[r2SCAN meta-GGA] AlCrMgS4 (Pnma) (remark: the magnetic order is undecided): net moment = 0.4 μB per atom
[r²SCAN's bands fitted to HSE06's (with spin-orbit coupling)] Ag2GeTe4Zn (I-4), temperature: 600, bands: hse06, doping: 20: band gap of the bands used, in HSE06 with spin-orbit coupling, negative for an overlap = 0.68 eV
[strained cells' levels (r²SCAN, without spin-orbit coupling)] BiO3Sr (P21/c): electrons' deformation potential = 3.9 eV
[r2SCAN meta-GGA] AlPdSc2 (Fm-3m), (111) face: surface energy = 1.4 J/m²
[r2SCAN meta-GGA] B2CoTa (Pnma): width of the hyperbolic range of photon energy = 0.00 eV, chroma C* = 4, lightness L* = 75, redness a* = 2, yellowness b* = 3, least plasma energy over polarisations = 1.90 eV
[r2SCAN meta-GGA] C2O6Ti (Pa-3), temperature: 300: lattice thermal conductivity in its best direction at 300 K by the Boltzmann equation in r2SCAN = 1.35 W/(m K), mean lattice thermal conductivity with one isotope of each element at 300 K by the Boltzmann equation in r2SCAN = 1.36 W/(m K), share of the heat-carrying phonons' scattering that is by four-phonon collisions at 300 K by the Boltzmann equation in r2SCAN = 33.9 %, free path beyond which half of the heat is carried at 300 K by the Boltzmann equation in r2SCAN = 2.8 nm, lattice thermal conductivity along a at 300 K by the Boltzmann equation in r2SCAN = 1.35 W/(m K), lattice thermal conductivity along b at 300 K by the Boltzmann equation in r2SCAN = 1.35 W/(m K)
[r²SCAN+U] NiO4Se (Cmcm) (remark: without scattering by spins): lattice thermal conductivity along a at 300 K by the Boltzmann equation in r2SCAN+U = 13.24 W/(m K), lattice thermal conductivity along b at 300 K by the Boltzmann equation in r2SCAN+U = 10.07 W/(m K), lattice thermal conductivity along c at 300 K by the Boltzmann equation in r2SCAN+U = 9.27 W/(m K), lattice thermal conductivity in its best direction at 300 K by the Boltzmann equation in r2SCAN+U = 13.24 W/(m K), mean lattice thermal conductivity with one isotope of each element at 300 K by the Boltzmann equation in r2SCAN+U = 11.03 W/(m K)
[r²SCAN+rVV10] Ba4I3S (P2/c): density = 5.10 g/cm³, energy above competing phases = 21 meV/atom, cohesive energy = 3.83 eV/atom, states at Fermi level = 0.48 per eV per atom
[r²SCAN+rVV10] LaCu2Sb2 (Cmcm), (111) surface: work function = 4.1 eV
[r²SCAN+D4] Ge2Te3 (P-31m), (10-12) face: surface energy = 0.2 J/m²
[r2SCAN meta-GGA] GeHHf (C2/m): density = 10.17 g/cm³, energy above competing phases = -26 meV/atom, states at Fermi level = 0.12 per eV per atom
[HSE06 hybrid DFT] 27R-CSi (R3m): energy of formation = -0.3 eV per atom [experiment: CSi (F-43m): formation enthalpy -73.1 kJ/mol (give or take 0.033, at 298 K)]
[r2SCAN meta-GGA] Mo2MnB2 (P4/mbm), (221) surface: work function = 4.5 eV
[r2SCAN meta-GGA] CaO3Te (R-3): density = 4.08 g/cm³, energy above competing phases = 35 meV/atom, cohesive energy = 4.67 eV/atom
[HSE06 hybrid DFT] Cd2P4SiSn (I-4): computed band gap = 2.0 eV
[r2SCAN meta-GGA] Cu5Si (P-62m), (11-21) face: surface energy = 1.5 J/m²